DFT results

We ran PBE on monoclinic Al2InAs2Sb (space group No. 8) and found that its mean electron effective mass is 0.05 electron masses.
When hexagonal ordered Ge0.5Si0.5O2 (space group No. 173) ((0001) biaxial strain, ε = -0.5%) is calculated with MACE-MPA-0 (machine-learned potential), the volume is 17.0 Å³ per atom.
We ran PBE on an ultrathin sheet of ReVS4 (uniaxially strained by +4.5% along a shortest lattice vector, transverse dimensions unchanged) and found that its energy relative to the unstrained cell is 20.05 meV/atom and its uniaxial stress, positive in tension is 4.951 N/m.
When tetragonal Fe2Ti2Ba2As4O (space group No. 139) ((001) biaxial strain, ε = +1.2%) is calculated with rSCAN (remark: doubtful), the calculated band gap is 0.00 eV. Experiment gives unstrained Fe2Ti2Ba2As4O (I4/mmm) a band gap of 0 eV (a metal, no gap).
When WZ gallium arsenide is calculated with GFN1-xTB (tight binding), the volume is 24.1 Å³ per atom. Measurements on GaAs (F-43m) find a volume of 22.59 Å³/atom (diffraction).
When omega-phase titanium ((10-10) biaxial strain, ε = +2%) is calculated with PBE, the lowest optical phonon at the zone centre (negative if imaginary) is 124.9 cm⁻¹.
We ran PET-OMAD-S+D3(BJ) (machine-learned potential) on hexagonal Ba2CsAsBr2 (space group No. 187) and found that its volume is 37.7 Å³ per atom.
When tetragonal LaOF (space group P4/nmm) is calculated with PET-OMAD-S+D3(BJ) (machine-learned potential), the volume is 16.4 Å³ per atom. In experiments on it, the volume is 16.32 Å³/atom (diffraction).
We ran TPSS on C15 Ir2Ca (space group No. 227) and found that its density of states within about 0.2 eV of the Fermi level is 0.928 states/eV per atom.
When monoclinic Zn2Hg4Se3Te3 (space group No. 6) ((100) biaxial strain, ε = +1%) is calculated with PBE, the energy relative to the unstrained cell is 1.048 meV/atom and the mean in-plane stress, positive in tension is 0.608 GPa.
When cubic Ti2LaKO6 (space group No. 225) is calculated with PBEsol, the lowest optical phonon at the zone centre (negative if imaginary) is -164.1 cm⁻¹, the mean electronic relative permittivity is 6.748, the long-wavelength refractive index (mean over directions) is 2.598 and the birefringence (extraordinary less ordinary index) is 0.000.
We ran r2SCAN+D3(BJ) on trigonal ordered GaTe0.75Se0.25 (space group No. 164) (P-3m1 ordering, 0% unlike pairs) and found that its energy relative to the P3m1 order is 0.044 meV/atom.
When tetragonal Ca4CBr4 (space group No. 139) (lattice parameters set to Ca4CCl4 values) is calculated with PBEsol (remark: doubtful), the hole mass (harmonic mean over directions) is 0.313 m_e.
When Ni2GeSi (space group P21/m) is calculated with optB86b-vdW, the volume is 12.9 Å³ per atom.
When SnBr4 (space group P21/c) (+0.75% shear strain between [010] and [001]) is calculated with r2SCAN+D3(BJ), the mean electron effective mass is 0.73 electron masses.
We ran SevenNet-0 (machine-learned potential) on hexagonal AlBaBO3F2 (space group No. 190) and found that its shear modulus (Hill average) is 34.44 GPa, its Young's modulus (Hill average) is 88.21 GPa, its elastic constant C11 is 139.2 GPa, its elastic constant C12 is 68.82 GPa, its elastic constant C13 is 33.35 GPa and its elastic constant C33 is 85.88 GPa.
When tetragonal Sc2AsPO8 (space group No. 119) (uniaxially strained by +3% along [100]) is calculated with SevenNet-0+D3(BJ) (machine-learned potential), the volume is 11.4 Å³ per atom.
When rhombohedral Pb4C3Ge (space group No. 160) is calculated with rev-vdW-DF2, the density is 8.821 g/cm³, the mean distance to the nearest neighbour is 2.369 Å, the lattice constant a is 3.891 Å, the lattice constant c is 40.38 Å and the mean distance from the Pb site to its first shell of neighbours is 2.351 Å.
When monoclinic SnBi2ZnO6 (space group No. 8) is calculated with r2SCAN+rVV10, the calculated smallest direct gap is 3.423 eV.
When Ta3VO10 (space group P4mm) is calculated with PBEsol, the formation energy is -2.59 eV per atom.
When tetragonal Ga3YTe4 (space group No. 97) is calculated with SevenNet-0 (machine-learned potential), the formation energy is -0.52 eV per atom.
We ran PBE+D3(BJ) on orthorhombic ordered W0.5Mo0.5Se2 (space group No. 51) ((100) biaxial strain, ε = +2%) and found that its volume is 20.4 Å³ per atom.
We ran PBE on a sheet of AuCl (remark: doubtful) and found that its electron affinity is 3.58 eV.
When trigonal Al2GaN3 (space group No. 156) is calculated with PBE+D3(BJ) (remark: doubtful), the hole mass (harmonic mean over directions) is 0.574 m_e.
We ran MACE-MPA-0 (machine-learned potential) on rhombohedral Co3RuSi4 (space group No. 146) ((0001) biaxial strain, ε = -1%) and found that its energy relative to the unstrained cell is 2.972 meV/atom and its mean in-plane stress, positive in tension is -4.225 GPa.
We ran GFN1-xTB (tight binding) on hexagonal MoNbS4 (space group No. 187) (uniaxially strained by -0.5% along [1-100]) and found that its density of states within about 0.2 eV of the Fermi level is 0.739 states/eV per atom, its energy relative to the unstrained cell is 0.120 meV/atom and its uniaxial stress, positive in tension is -0.586 GPa.
We ran PBEsol on orthorhombic AlBiYN3 (space group No. 44) (under 4 GPa) and found that its volume is 12.9 Å³ per atom.
We ran r2SCAN+D3(BJ) on orthorhombic ordered Cd0.5Zn0.5SnO2 (space group No. 25) (under 3 GPa) and found that its volume is 15.3 Å³ per atom.
We ran PBE+D3 on rhombohedral ordered InP0.2Sb0.8 (space group No. 160) (remark: doubtful) and found that its density of states within about 0.2 eV of the Fermi level is 0.047 states/eV per atom.
We ran PBEsol on monoclinic InBAlN3 (space group No. 4) (-3.6% strain along the [010] axis, no transverse cell relaxation) and found that its calculated smallest direct gap is 2.595 eV.
We ran PBE on hexagonal WNbS2Se2 (space group No. 187) (under 2 GPa) and found that its density of states within about 0.2 eV of the Fermi level is 0.483 states/eV per atom.
When NiCu2Al (space group R-3m) is calculated with PBE, the calculated band gap is 0.00 eV.